DFT results

* ScInN2 (P4/mmm, no. 123): DFT (PBE) cell length a 3.247 Å, unit cell dimension c 4.646 Å, ρ 6.367 g cm⁻³, average nearest-neighbor distance 2.296 Å, distance from nitrogen to the closest atom in its first coordination shell 2.296 Å, longest N bond length in the first coordination shell 2.323 Å
* CoPdB (Ima2, no. 46): PW91 density of states N(E) averaged over approximately EF ± 0.2 eV 0.934 states/eV per atom, degree of spin polarisation around EF -43.74 %, largest on-site spin moment 0.737 μB
* anti-Ruddlesden-Popper Ca4Sb2O (I4/mmm, no. 139): RPBE V/N 27 Å³ per atom; vs experiment: volume 25.53 Å³/atom (diffraction)
* Ni2Co3Al3 (P4mm): DFT (PBE) (remark: doubtful: it includes the strain energy of another functional's geometry) formation energy per atom -0.2 eV atom⁻¹